Simulation summary

1. Ga2Ge2TeS (P2/m): PET-OMat-S+D3(BJ) (machine-learned potential) volume 24.8 Å^3/atom
2. GaAlFe2La4C2 (I4/mmm): GGA-PBEsol volume 20.5 Å^3/atom
3. Sc2Te3 (R-3): MACE-MPA-0 (machine-learned potential) volume 30.8 Å^3/atom [expt.: Sc2Te3 (Fddd): volume = 29.41 Å³/atom (298 K, diffraction)]
4. AgCeGe (P6_3mc): MACE-MPA-0 (machine-learned potential) volume 22.8 Å^3/atom [expt.: volume = 22.98 Å³/atom (diffraction)]
5. InAu2Mg4 (R-3m): GGA-PBEsol volume 20.0 Å^3/atom
6. Ba2TiNbO6 (P4/mmm): GGA-PBEsol volume 13.0 Å^3/atom
7. AgRaSF (P4/nmm): GGA-PBEsol volume 21.4 Å^3/atom
8. Hg2SrZnO4 (P2/m): GGA-PBEsol volume 16.3 Å^3/atom
9. Sn7C (P-4m2): GGA-PBEsol volume 29.2 Å^3/atom
10. Zn2HgMg2Se5 (R3m): GGA-PBEsol volume 25.1 Å^3/atom
11. Mg3ZnSi4N8 (C2): GGA-PBEsol (remark: doubtful: it relaxed to a cell whose proportions differ from the given one's by over 8%) volume 10.5 Å^3/atom
12. SnTeO5 (C2/c): r²SCAN volume 15.6 Å^3/atom
13. Zn4CdS4Se (I-4m2): r²SCAN volume 21.3 Å^3/atom
14. Sc2PS (Pmmn): r²SCAN volume 18.3 Å^3/atom
15. Os2Sm (P6_3/mmc): GGA-PBEsol volume 17.8 Å^3/atom
16. Ru3Zr2HfGe2Si (Amm2): HSE volume 16.0 Å^3/atom